DFT results

Compound  Symmetry  Case  Theory  Remark  Result  expt.
BaSrTi2O6  Cm  P replacing O (P_O) (site 3 of 4), x_P = 16.7%  GGA-PBEsol  doubtful: the moment doesn't fit the electron count, so bands are partly filled on this k-mesh  calculated widest gap near the Fermi level 0.275 eV; calculated gap between filled and empty levels 0.000 eV  BaSrTi2O6 (alloy, Pm-3m): band gap 3.46 eV (film, optical absorption edge)
wurtzite CuI  -  Se replacing I (Se_I), 1/18 substitution  PBE+D3(BJ)  -  calculated widest gap near the Fermi level 1.185 eV; calculated gap between filled and empty levels 0.000 eV  undoped CuI (F-43m): band gap 2.95 eV (298 K)
Ge3SiO8  Pmmm  -  vdW-DF2  -  calculated widest gap near the Fermi level 2.094 eV; calculated gap between filled and empty levels 2.094 eV  -
CsLuS2  P63/mmc  neutral Cs vacancy (V_Cs), calculated in a cell of 32 atoms  GGA-PBEsol  -  calculated widest gap near the Fermi level 2.102 eV; calculated gap between filled and empty levels 0.000 eV  -
InGaSSe  P-6m2  -  HSE06@PBE  -  calculated widest gap near the Fermi level 1.287 eV; calculated gap between filled and empty levels 1.287 eV  -
WMo3Te8  Pmm2  neutral Te vacancy (V_Te) (site 3 of 4), calculated in a cell of 24 atoms  HSE06@PBE  -  calculated widest gap near the Fermi level 0.595 eV; calculated gap between filled and empty levels 0.595 eV  -
antifluorite Li2Se  Fm-3m  As substituting for Se, 1 in 16  MS2  -  calculated widest gap near the Fermi level 2.804 eV; calculated gap between filled and empty levels 0.000 eV  -
CaMgS2  R-3m  In replacing Mg (In_Mg), 1/7 substitution  HSE06@PBE  -  calculated widest gap near the Fermi level 2.380 eV; calculated gap between filled and empty levels 0.730 eV; net spin moment of the cell 1 μB; largest spin moment on one atom 0.238 μB  -